zinc-blende BeSe
functional: PBE0
volume per atom: 17.1 Å^3/atom

rhombohedral perovskite CsGeBr3
functional: r²SCAN0
volume per atom: 37.3 Å^3/atom

double perovskite La2MgTiO6
functional: optB86b-vdW
volume per atom: 12.2 Å^3/atom
observed: volume = 12.10 Å³/atom (diffraction)

chalcopyrite CuInSe2 [I-42d]
functional: LDA
volume per atom: 23.3 Å^3/atom
observed: volume = 24.26 Å³/atom (diffraction)

B2 TiOs [No. 221]
functional: vdW-DF-cx
volume per atom: 14.4 Å^3/atom
observed: volume = 14.47 Å³/atom (diffraction)

YbAl2 [Fd-3m]
functional: PET-OMat (a learned potential that was trained on PBE), at its own relaxed structure and not DFT's
volume per atom: 19.6 Å^3/atom

MgFe2O4 [No. 74]
functional: RPBE
volume per atom: 10.9 Å^3/atom
observed: MgFe2O4 (P4122): volume = 9.98 Å³/atom (diffraction)

Mg48Si34O85(OH)62 [Pm]
functional: r²SCANh
volume per atom: 10.0 Å^3/atom